Simulation summary

1. orthorhombic MgCdHg3Te5 (Imm2): GGA-PBEsol compression modulus 40 GPa
2. monoclinic TaNb2AsO10 (Pm): PET-OMat-S (machine-learned potential) compression modulus 23 GPa
3. hexagonal Sn (P63/mmc): GGA-PBEsol compression modulus 42 GPa; vs measured: Sn (β, I41/amd): bulk modulus 58.2 GPa (293 K)
4. orthorhombic Co4HfZrSi4 (Cmmm): PET-OMat-S (machine-learned potential) compression modulus 180 GPa
5. zinc-blende AlP (F-43m): GFN1-xTB (tight binding) compression modulus 69 GPa; vs measured: bulk modulus 95 GPa
6. Sc5AlN6 (P-6m2): PET-OMAD-S (machine-learned potential) compression modulus 169 GPa
7. orthorhombic AuNi3 (Pmmm): PET-OMat-S (machine-learned potential) compression modulus 179 GPa
8. monoclinic Ti2MoPtSi4 (Pm): PET-OMAD-S (machine-learned potential) compression modulus 164 GPa
9. monoclinic Ba4Mg2P3Cl3 (C2/m): SevenNet-l3i5 (machine-learned potential) compression modulus 27 GPa
10. K2WAgCl6 (Fm-3m): PET-MAD-S 1.6 (machine-learned potential) compression modulus 32 GPa
11. tetragonal NbN (I41md): MACE-MPA-0 (machine-learned potential) compression modulus 355 GPa; vs measured: NbN (hexagonal epsilon, P63/mmc): bulk modulus 373 GPa (ceramic, 300 K, ultrasonic measurements)
12. monoclinic IrCo (Pm): PET-OMat-S (machine-learned potential) compression modulus 210 GPa
13. 1T-HfSe2 (P-3m1): LDA compression modulus 36 GPa
14. Ni (I4/mmm): GGA-PBE compression modulus 198 GPa; vs measured: Ni (phase not stated): bulk modulus 183.6 GPa (single crystal, 300 K, cubic, derived from single-crystal elastic constants)
15. tetragonal HfSiS (P4/nmm): GGA-PBEsol compression modulus 147 GPa
16. TiCoNi2Si4 (Pm): PET-OMat-S (machine-learned potential) compression modulus 144 GPa
17. rhombohedral Zr3HfO8 (R-3m): SevenNet-0 (machine-learned potential) compression modulus 229 GPa
18. rhombohedral FeCoNi2 (R-3m): EAM (force field) compression modulus 160 GPa
19. BP (R-3m): GGA-PBE compression modulus 159 GPa; vs measured: BP (cubic zinc-blende, F-43m): bulk modulus 179 GPa (single crystal, 300 K, single-crystal synchrotron XRD in diamond anvil cell)
20. IrPS (Pmn21): PET-MAD-S 1.6+D3(BJ) (machine-learned potential) compression modulus 193 GPa
21. trigonal Hg2ZnS2Se (P3m1), lattice fixed to that of Cd2ZnS2Se: PET-OMAD-S (machine-learned potential) compression modulus 62 GPa
22. monoclinic AuNi3Sn4 (P2/m): PW91 compression modulus 105 GPa
23. orthorhombic TaTi3O8 (Cmmm): PET-OMat-S (machine-learned potential) compression modulus 213 GPa
24. orthorhombic In2GaSb3 (Imm2): PET-OMat-S (machine-learned potential) compression modulus 38 GPa
25. rhombohedral Ga2ScAlO6 (R-3): GGA-PBEsol compression modulus 182 GPa
26. rhombohedral CaLa2HfZn4 (R-3m): MACE-MPA-0 (machine-learned potential) compression modulus 50 GPa
27. trigonal AuCuI2 (P3m1): PET-OMat-S (machine-learned potential) compression modulus 35 GPa
28. orthorhombic TaWO4 (Cmmm): PET-OMAD-S (machine-learned potential) compression modulus 277 GPa
29. AlPt3 (Pm-3m), on the lattice of MnPt3: GGA-PBEsol compression modulus 255 GPa
30. hexagonal Co2AgCu (P-6m2): EAM (force field) compression modulus 141 GPa
31. rhombohedral Al3GaS6 (R3): MACE-MPA-0+D3(BJ) (machine-learned potential) compression modulus 103 GPa
32. rock-salt SnSe: GGA-PBE compression modulus 49 GPa; vs measured: SnSe (Pnma): bulk modulus 31 GPa (isothermal)